| Crystal | Symmetry | System | Theory | Remark | Result | experiment |
|---|---|---|---|---|---|---|
| trigonal Sc<sub>2</sub>TeSe | No. 156 | - | PBE+D3(BJ) | - | softest optical mode frequency at q = 0 (negative if unstable) 27.81 1/cm | - |
| rhombohedral ScAlN<sub>2</sub> | No. 166 | - | PBE | - | softest optical mode frequency at q = 0 (negative if unstable) 205.2 1/cm | - |
| wurtzite GaP | P63mc | +3.6% shear strain between [0001] and [11-20] | PBEsol | doubtful | low-frequency dielectric constant 12.3 | unstrained GaP (cubic, F-43m): static permittivity 11.11 |
| cubic Ru<sub>3</sub>Rh | No. 221 | ε<sub>biax</sub> = +3% in the (110) plane | PBEsol | - | mean density of states in a window of roughly ±0.2 eV centred on E<sub>F</sub> 1.040 states/eV per atom; average band velocity magnitude at E<sub>F</sub> 5.737 10⁵ m/s; E<sub>strain</sub> 49.88 meV/atom; average in-plane normal stress (+ tensile, − compressive) 18.83 GPa | - |
| rhombohedral CrNbCN | No. 160 | - | PBE | - | maximum spin magnetic moment on a single atom 2.094 μB | - |
| trigonal Mn<sub>2</sub>NBr | No. 156 | lattice fixed to that of Co<sub>2</sub>NBr | PBEsol | doubtful | average band velocity magnitude at E<sub>F</sub> 2.020 10⁵ m/s; maximum spin magnetic moment on a single atom 2.388 μB | - |
| cubic HgF (mercurous fluoride) | No. 216 | - | LDA | - | mean density of states in a window of roughly ±0.2 eV centred on E<sub>F</sub> 0.398 states/eV per atom; average band velocity magnitude at E<sub>F</sub> 6.091 10⁵ m/s | - |
| CdZnTe2 | R3m | - | PBEsol | - | density ρ 5.846 g/cm³; average nearest-neighbor distance ⟨d<sub>NN</sub>⟩ 2.670 Å; cell length a 4.420 Å; cell parameter along the c axis 21.80 Å; avg. NN distance at the Cd site (4 neighbors) 2.770 Å | - |
| C15 ZrMn2 | Fd-3m | - | PBEsol | - | magnetization M 0.46 μB/atom | - |
| tetragonal HfO<sub>2</sub> (hafnium oxide) | No. 137 | - | AM05 | - | V/N 10.9 A^3/atom | HfO2 (P21/c): volume 11.53 Å³/atom (diffraction) |
| monoclinic BAl<sub>2</sub>AsSb<sub>2</sub> | No. 8 | - | WC | doubtful: the gap is so narrow that the bands may be inverted | m<sub>h</sub>* (harmonic average over directions) 0.183 m_e | - |
| hexagonal FePtSb | No. 189 | - | SevenNet-l3i5 (machine-learned potential) | without LO-TO splitting | highest phonon wavenumber at q = 0 (without LO–TO splitting) 224 1/cm | - |
| hexagonal hafnium diboride | - | ε<sub>biax</sub> = +2.4% in the (0001) plane | r2SCAN | - | softest optical mode frequency at q = 0 (negative if unstable) 434.4 1/cm | - |
| monoclinic CoAs<sub>2</sub> (cobalt diarsenide) | No. 14 | +4.5% shear, axes [010] and [001] | PBEsol | - | average nearest-neighbor distance ⟨d<sub>NN</sub>⟩ 2.304 Å; minimum first-shell coordination distance d<sub>min</sub> of As 2.267 Å; maximum distance from As to its first-shell neighbors 2.500 Å | - |
| hcp nickel | No. 194 | ε<sub>biax</sub> = -2.4% in the (11-20) plane | PBEsol | - | magnetization M 0.61 μB/atom | unstrained Ni (fcc, Fm-3m): saturation moment per atom 0.606 μB (0 K) |
| β-Sn3N4 | P63/m | - | PBEsol | - | V/N 16.6 A^3/atom | - |
| cubic MgNb<sub>3</sub> | No. 223 | ε<sub>biax</sub> = -1% in the (001) plane | PBEsol | - | V/N 17.8 A^3/atom | - |
| trigonal Zn<sub>2</sub>SSe | No. 156 | - | PBEsol | - | cell length a 3.882 Å; cell parameter along the c axis 19.08 Å; density ρ 4.838 g/cm³; average nearest-neighbor distance ⟨d<sub>NN</sub>⟩ 2.349 Å; minimum nearest-neighbour distance for Zn 2.315 Å | - |
| monoclinic WSSe | No. 8 | ε<sub>biax</sub> = +1.6% in the (100) plane | PBE+D3(BJ) | - | m<sub>h</sub>* (harmonic average over directions) 0.671 m_e; E<sub>strain</sub> 7.394 meV/atom; average in-plane normal stress (+ tensile, − compressive) 3.973 GPa | - |
| monoclinic Zr<sub>2</sub>TaMoC<sub>4</sub> | No. 12 | ε<sub>biax</sub> = +1.5% in the (100) plane | r2SCAN | - | cell length a 10.61 Å; lattice constant b 3.259 Å; cell parameter along the c axis 5.652 Å; density ρ 8.758 g/cm³; average nearest-neighbor distance ⟨d<sub>NN</sub>⟩ 2.266 Å; minimum first-shell coordination distance d<sub>min</sub> of C 2.242 Å | - |
| hexagonal CuF (copper(I) fluoride) | No. 186 | - | PBEsol | - | formation energy -0.85 eV/atom | - |
| rhombohedral Al<sub>2</sub>NP | No. 160 | -0.8% [1-100] uniaxial strain | r2SCAN | without LO-TO splitting | highest phonon wavenumber at q = 0 (without LO–TO splitting) 657 1/cm | - |
| hexagonal BeCe<sub>2</sub>As<sub>2</sub>Te | No. 187 | - | PBEsol | - | c<sub>11</sub> 58.06 GPa; c<sub>12</sub> 31.09 GPa; c<sub>13</sub> 37.13 GPa; c<sub>33</sub> 81.25 GPa; c<sub>44</sub> -8.97 GPa; maximum spin magnetic moment on a single atom 0.879 μB | - |
| rhombohedral PbCdSe<sub>2</sub> | No. 166 | ε<sub>biax</sub> = +3% in the (0001) plane | PBE | - | m<sub>h</sub>* (harmonic average over directions) 0.297 m_e; E<sub>strain</sub> 11.44 meV/atom; average in-plane normal stress (+ tensile, − compressive) 2.229 GPa | - |